First-principles data

ordered Mg0.5Zn0.5O [P3m1], ε_biax = -2% in the (0001) plane by PET-MAD-S 1.6 (machine-learned potential) -> average volume per atom 12 A^3/atom
Co4RuSi10 [R-3m], [0001] axis strained uniaxially by -3% by PBE -> unit-cell parameter a 3.825 Å, unit-cell edge length c 46.71 Å, density 5.198 g/cm^3, avg. NN distance rNN 2.296 Å, minimum distance from Ru to its nearest neighbors 2.429 Å, largest Ru–ligand distance in the first coordination shell 2.494 Å
GeCSi6 [Cm], -1.2% biaxial strain in the (100) plane by PBEsol -> calculated E_gap 0.0 eV
Sr2MgIrO6 [Fm-3m] by WC -> density of states N(E) averaged over approximately EF ± 0.2 eV 0.673 states/eV per atom
Rh [Fm-3m] by LDA -> average volume per atom 13 A^3/atom [observed: volume 13.75 Å³/atom (diffraction)]
SnSi4C3Ge2 [R3m], P = 3 GPa by GFN1-xTB (tight binding) -> average volume per atom 16 A^3/atom
Ti3SrBa2O9 [Amm2] by r2SCAN -> unit-cell parameter a 3.955 Å, length of lattice vector b 16.92 Å, unit-cell edge length c 5.663 Å, density 5.694 g/cm^3, avg. NN distance rNN 2.075 Å
Li2NF [P-6m2] by PBEsol -> unit-cell parameter a 3.016 Å, unit-cell edge length c 8.917 Å, density 2.216 g/cm^3, avg. NN distance rNN 1.860 Å, minimum distance from F to its nearest neighbors 2.079 Å, largest F–ligand distance in the first coordination shell 2.147 Å
ordered Hf0.5Ti0.5O2 [I-4m2], P = 10 GPa by PBE (remark: doubtful) -> lowest optical-branch frequency at the BZ center (negative for an imaginary mode) -51.61 cm-1
TiHf2NbO8 [Pmmm] by AM05 (remark: doubtful) -> density of states N(E) averaged over approximately EF ± 0.4 eV 0.309 states/eV per atom
NiPd2Si6 [I4/mmm], in the unit cell of Co2NiSi6 by PBEsol -> avg. NN distance rNN 2.285 Å, ⟨dNN⟩ (Pd site, 8-fold coordination) 2.341 Å
Pb3CdSe4 [C2/m], +3% biaxial strain in the (100) plane by PBEsol -> me* 0.20 mₑ
Ga2InB3N6 [P3m1] by HSE06 -> calculated E_gap 1.5 eV
Zn2MnLa [P4/mmm], spins antiparallel between neighbouring (110) planes by PBEsol -> density of states N(E) averaged over approximately EF ± 0.4 eV 0.885 states/eV per atom, largest local magnetic moment (spin contribution) 3.393 μB, energy referenced to the solution from a ferromagnetic initial guess 90.29 meV per Mn atom
Hf2Se3Te [P-3m1], P-3m1 order with 12% unlike pairs by rev-vdW-DF2 (remark: doubtful: it includes the strain energy of another functional's geometry) -> formation enthalpy -1.3 eV/atom
NbTaNa2S6 [Fm-3m] by PET-MAD-S 1.6+D3(BJ) (machine-learned potential) -> average volume per atom 22 A^3/atom